## tetragonal SrTiO3 (I4/mcm)
MACE-MPA-0 (machine-learned potential) results
V/N: 12 Å3/atom
experimental value: volume = 11.84 Å³/atom (diffraction)

## α′-CoFe
vdW-DF results
V/N: 12 Å3/atom
experimental value: volume = 11.66 Å³/atom (diffraction)

## GeSiN2O (P21, monoclinic)
SevenNet-l3i5 (machine-learned potential) results
V/N: 13 Å3/atom

## Ga2O3 (R-3)
GGA-PBE results
V/N: 11 Å3/atom
experimental value: Ga2O3 (C2/m): volume = 10.44 Å³/atom (273 K, diffraction)